Simulation summary

We ran r²SCAN on Sc3N [R-3c] and found that its volume is 18.2 Å³/atom.
We ran PET-MAD-S 1.6 (machine-learned potential) on Ag3Ga2 [P-3m1] and found that its lowest optical phonon at the zone centre (negative if imaginary) is 49.19 cm⁻¹.
When Cs2Li4WO6 [P-3m1] is calculated with r²SCAN, the volume is 13.3 Å³/atom.
We ran HSE on Sr2LaInTe4 [P2/m] and found that its theoretical smallest direct gap is 1.090 eV.
When Pb2Sn2HgS5 [Cm] is calculated with HSE, the mean electron mass is 0.32 m_e.
We ran HSE06+BSE on PbCdF4 [P4/mmm] and found that its binding energy of the lowest direct exciton is 0.598 eV, its energy of the lowest bright exciton is 4.533 eV and its refractive index at 589 nm with excitons is 1.880.
When Mo3VS8 [P-6m2] ((0001) biaxial strain, ε = +1.5%) is calculated with rev-vdW-DF2, the theoretical band gap is 0.00 eV.
Experiment gives PbO (Pbcm) a volume of 19.30 Å³/atom (diffraction). We ran r2SCAN+rVV10 on β-lead monoxide [Pbcm] and found that its volume is 19.2 Å³/atom.
When ordered GaSi0.5Ge0.5O3 [P31m] (external pressure of 9 GPa) is calculated with HSE06+BSE, the refractive index at 589 nm with excitons is 1.925.
Experiment gives Ba2MgMoO6 (Fm-3m) a band gap of 2.7 eV (powder, diffuse reflectance). We ran HSE on double perovskite Ba2MgMoO6 and found that its theoretical smallest direct gap is 3.544 eV and its median energy of the optical transitions is 9.466 eV.
We ran GGA-PBEsol on CoNi2InSb [P-6m2] (ε_[1-100] = +0.75%, uniaxial) and found that its density of states within about 0.2 eV of the Fermi level is 0.883 states/eV per atom, its energy relative to the unstrained cell is 0.347 meV/atom and its uniaxial stress, positive in tension is 0.997 GPa.
We ran PBEsol+DMFT on YRu2Cd3 [P6/mmm] (external pressure of 20 GPa) and found that its theoretical band gap is 0.00 eV.
We ran r2SCAN+D3(BJ) on Kr [Fm-3m] (at 6 GPa) and found that its volume is 29.9 Å³/atom.
When a sheet of InB3N2P2 is calculated with N12-SX, the theoretical smallest direct gap is 2.623 eV.
When ordered Mg0.25Cd0.25Zn0.5O [Pm] ((010) biaxial strain, ε = +2%) is calculated with MACE-MPA-0 (machine-learned potential), the volume is 13.7 Å³/atom.
We ran HSE on ZrNiSi2 [Pmn21] and found that its theoretical band gap is 0.00 eV.
We ran rev-vdW-DF2 on gold tribromide [P21/c] and found that its density is 5.982 g/cm³, its mean distance to the nearest neighbour is 2.462 Å, its lattice constant a is 6.653 Å, its lattice constant b is 11.81 Å, its lattice constant c is 6.730 Å and its β of the conventional cell is 113.5 °.
We ran MS-B86bl on PbMgF4 [Cmcm] (at the lattice parameters of BaMgF4) and found that its theoretical smallest direct gap is 5.391 eV.
We ran HSE on MgCd2Sc6Al3 [C2/m] (on the lattice of MgCd2Sc6In3) and found that its density of states within about 0.4 eV of the Fermi level is 0.539 states/eV per atom.
When NaH2I [P21/m] is calculated with DSH, the theoretical smallest direct gap is 7.234 eV.
When Sr2CoGe [R3m] (at the lattice parameters of Sr2IrGe) is calculated with GGA-PBEsol (remark: doubtful: differences from other cells or methods may come from unequal k-meshes, smearings or other settings), the bulk modulus is 18 GPa.
We ran PET-MAD-S 1.6+D3(BJ) (machine-learned potential) on tellurium(IV) iodide [I41/amd] (ε_[001] = +2.25%, uniaxial) and found that its energy relative to the unstrained cell is 1.025 meV/atom and its uniaxial stress, positive in tension is 0.335 GPa.
We ran r²SCAN on BaAu2 [P6/mmm] and found that its density of states within about 0.2 eV of the Fermi level is 0.297 states/eV per atom, its mean Fermi velocity is 7.083 10⁵ m/s, its shear modulus (Hill average) is 17.87 GPa, its Young's modulus (Hill average) is 48.05 GPa, its elastic constant C11 is 94.90 GPa and its elastic constant C12 is 66.38 GPa.
When ordered Co3Al0.5Ga0.5Si2 [P6/mmm] is calculated with PBEsol+DMFT, the largest lasting moment of a d shell in the paramagnet is 0.267 μB, the largest instantaneous moment of a d shell is 1.369 μB and the mass enhancement of the quasiparticles is 1.468.